At the DFT (r2SCAN) level, a Fe_Bi center in Bi2Ta3S6 [P63/mcm] (1-in-8 replacement) shows an a of 5.750 Å, a lattice parameter c of 16.92 Å, an average of the 2 shortest interatomic distances from the doping site of 2.272 Å and a lattice volume change on a per-atom basis of -2.814 %. At the r2SCAN+rVV10 level, a neutral Va_In center in InNi6V [P4/mmm] (32-atom simulation cell, with respect to the elemental phases) shows an energy of formation of 2.6 eV. At the PET-OMAD-S+D3(BJ) (machine-learned potential) level, the (100) surface of CdAs2 [Pna21] (10.3 Å film) shows a surface energy γ of 0.6 J/m2. According to DFT (LDA), the (001) facet of NiRh4 [Immm] (d_slab = 19.7 Å) has a density of states N(E) averaged over approximately E_F ± 0.2 eV of 1.739 states/eV per atom. At the vdW-DF2 level, a Fe_Si center (site 3 of 3) in 6H-carborundum (1-in-24 replacement) (remark: doubtful: it includes the strain energy of another functional's geometry) shows a ΔE_sub of 2.8 eV. According to SevenNet-0 (machine-learned potential), a neutral Sb-on-Al antisite (next to 4 P) in In3Al2P3Sb2 [Cm] (30-atom cell, from the pure elements) has an energy of formation of 1.1 eV. At the MS-PBEl level, a neutral v_Os center (12-fold site) in MgZn2-type Os2Yb (36-atom host supercell, Yb-rich regime) (remark: doubtful: it includes the strain energy of another functional's geometry) shows an energy of formation of 2.0 eV. At the hybrid DFT (HSE06) level, a Hf_Nb center (site 1 of 2) in WNb2ZrN4 [P3m1] (1-in-8 replacement) shows a density of states N(E) averaged over approximately E_F ± 0.4 eV of 0.254 states/eV per atom. At the DFT (r2SCAN) level, the (001) facet of Cu8Co [I4/mmm] (d_slab = 5.3 Å) shows a spin polarisation near the Fermi level of -8.15 % and a maximum local spin moment of 1.930 μB. At the DFT (r2SCAN) level, Bi substituting for As (site 1 of 3) in Ca2MnNi3As4 [C222] (1 in 12) shows a density of states N(E) averaged over approximately E_F ± 0.4 eV of 0.412 states/eV per atom, a spin polarisation near the Fermi level of 14.65 %, a total spin magnetic moment of the cell of 11.13 μB and a maximum local spin moment of 3.726 μB. At the DFT (LDA) level, Rh3ScB4 [P63/m] shows a density of states N(E) averaged over approximately E_F ± 0.4 eV of 0.192 states/eV per atom. At the hybrid DFT (HSE06) level, Ca substituting for Au in Nb3Au [Pm-3n] (1 in 8) shows a density of states N(E) averaged over approximately E_F ± 0.4 eV of 0.917 states/eV per atom. According to r2SCAN-L, TmMg [Pm-3m] has a cell volume per atom of 28 Å³/atom. In the lab, it shows a volume of 25.47 Å³/atom (diffraction). At the hybrid DFT (HSE06) level, NiSnSb [Pmn21] (remark: doubtful: it relaxed to a cell whose proportions differ from the given one's by over 8%) shows a density of states N(E) averaged over approximately E_F ± 0.4 eV of 0.250 states/eV per atom. According to optB88-vdW, Sb substituting for Ta in AlB2-type TaB2 [P6/mmm] (12.5% Sb) has a density of states N(E) averaged over approximately E_F ± 0.4 eV of 0.344 states/eV per atom. According to r2SCAN+SOC, PdRu3Zr2Si3 [Amm2] (remark: doubtful: it includes the strain energy of another functional's geometry) has an enthalpy of formation of -0.8 eV/atom. According to rVV10, Nb3WS8 [Cm] has a density of states N(E) averaged over approximately E_F ± 0.4 eV of 0.568 states/eV per atom. At the DFT-PBEsol level, Pt12V3Ta [Fmm2] shows an enthalpy of formation of -0.5 eV/atom. According to vdW-DF-cx, the (11-20) surface of YInSn [P3m1] (11.4 Å film) (remark: doubtful: it includes the strain energy of another functional's geometry) has a surface energy γ of 0.7 J/m2. At the DFT (LDA) level, an Al_Pt center (next to 3 Pt and 3 Te) in mitrofanovite Pt3Te4 (1-in-12 replacement) (remark: doubtful: it includes the strain energy of another functional's geometry) shows a ΔE_sub of 0.3 eV. At the DFT (r2SCAN) level, the (11-20) facet of ZrTi2CrN4 [R3m] (d_slab = 7.6 Å) (remark: doubtful) shows an E_vac − E_F of 3.4 eV. According to DFT-PBEsol, AlInSb2 [Amm2] (remark: doubtful: the cells may differ in a second way, such as a distortion that only some of them made, so their differences needn't come from the stated change) has a density of states N(E) averaged over approximately E_F ± 0.4 eV of 0.395 states/eV per atom. At the DFT (r2SCAN) level, a neutral Zr_Nb center in NbTi4ZrN6 [P3m1] (supercell of 48 atoms) shows a mean outward relaxation of the nearest neighbours around the defect of 0.020 Å. At the DFT-PBEsol level, a P_Te center (site 1 of 3) in Cd5MgTe6 [P-4m2] (1-in-12 replacement) (remark: doubtful) shows a total spin magnetic moment of the cell of 0.390 μB and a maximum local spin moment of 0.057 μB.